{"formula": "InNbO₄", "sg": "Pnc2, No. 30", "case": "+1.2% (001) biaxial strain", "xc": "DD-r²SCANH", "theoretical band-gap energy [eV]": 5.4}
{"formula": "Mg6Se2TeS3", "sg": "P1", "xc": "PBEsol", "theoretical band-gap energy [eV]": 2.4}
{"formula": "Ag3Sb", "sg": "Pmmn", "xc": "vdW-DF-cx", "theoretical band-gap energy [eV]": 0.0, "measured": "Ag3Sb (phase not stated): band gap 0 eV (metallic, no gap)"}
{"formula": "Nb₆PdAu", "sg": "Pm-3, No. 200", "xc": "HSE06", "theoretical band-gap energy [eV]": 0.0}
{"formula": "BaSrAuAs", "sg": "F-43m, No. 216", "xc": "DD-r²SCANH", "theoretical band-gap energy [eV]": 0.9}
{"formula": "IrO2", "sg": "P42/mnm", "case": "-1% uniaxial strain along [100]", "xc": "OFR2", "theoretical band-gap energy [eV]": 0.0, "measured": "unstrained IrO2 (rutile, P42/mnm): band gap 0 eV (metallic, no gap)"}
{"formula": "EuPtAgGe₂", "sg": "I-4m2, No. 119", "xc": "PBEsol", "remark": "not the ground state", "theoretical band-gap energy [eV]": 0.0}
{"formula": "hexagonal LiO", "case": "uniaxial [11-20] strain of -0.5%", "xc": "PBEsol", "theoretical band-gap energy [eV]": 2.1, "measured": "unstrained LiO (P63/mmc): optical gap 3.0 eV (powder, 295 K, UV/Vis diffuse reflectance)"}
{"formula": "B19 TiAu", "sg": "Pmma", "xc": "HSE06", "theoretical band-gap energy [eV]": 0.0}
{"formula": "PbGe₃", "sg": "R-3m, No. 166", "xc": "r²SCAN+rVV10", "theoretical band-gap energy [eV]": 0.0}
{"formula": "GaAlNAs", "sg": "R3m, No. 160", "xc": "HSE06", "theoretical band-gap energy [eV]": 0.0}
{"formula": "RuPtGa₂", "sg": "Fm-3m, No. 225", "xc": "HSE06", "theoretical band-gap energy [eV]": 0.0}
{"formula": "Au₅GeSb", "sg": "P4/mmm, No. 123", "xc": "HSE06", "theoretical band-gap energy [eV]": 0.0}
{"formula": "LaSc2AlN4", "sg": "Pmmm", "xc": "WC", "theoretical band-gap energy [eV]": 0.0}
{"formula": "HfNi₂As₂", "sg": "P-3m1, No. 164", "xc": "PBEsol+DMFT", "theoretical band-gap energy [eV]": 0.0}
{"formula": "FeCoNi₂", "sg": "P4/mmm, No. 123", "case": "+2% (001) biaxial strain", "xc": "HISS", "remark": "doubtful: it relaxed to a cell whose proportions differ from the given one's by over 8%", "theoretical band-gap energy [eV]": 0.0}
{"formula": "MgGeN₂", "sg": "I-42d, No. 122", "case": "at 6 GPa", "xc": "RS-DDH", "theoretical band-gap energy [eV]": 4.5, "measured": "MgGeN2 (Pna21): band gap 4.28 eV (film, optical transmittance)"}
{"formula": "Al₆As₅Sb", "sg": "P-4m2, No. 115", "case": "at 1 GPa", "xc": "PBEsol", "theoretical band-gap energy [eV]": 1.0}
{"formula": "TaNbPt₂Pd₈", "sg": "C2/m, No. 12", "case": "uniaxial ε_[100] = +4.5%, ε⊥ = 0", "xc": "vdW-DF-cx", "theoretical band-gap energy [eV]": 0.0}
{"formula": "In4P3As", "sg": "P3m1", "case": "+2.4% uniaxial strain along [0001]", "xc": "PBEsol", "remark": "doubtful: the gap is so narrow that the bands may be crossed or inverted", "theoretical band-gap energy [eV]": 0.1}
{"formula": "KInSe", "sg": "Cmcm, No. 63", "xc": "OFR2", "theoretical band-gap energy [eV]": 0.0}
{"formula": "Sn₂Bi₂STe₄", "sg": "P-3m1, No. 164", "xc": "r²SCAN+rVV10", "theoretical band-gap energy [eV]": 0.5}
{"formula": "InGaAsSb", "sg": "P4mm, No. 99", "xc": "r²SCAN", "theoretical band-gap energy [eV]": 0.0}
{"formula": "CdInGaSe2Te2", "sg": "C2", "case": "at 4 GPa", "xc": "HSE06", "theoretical band-gap energy [eV]": 1.9}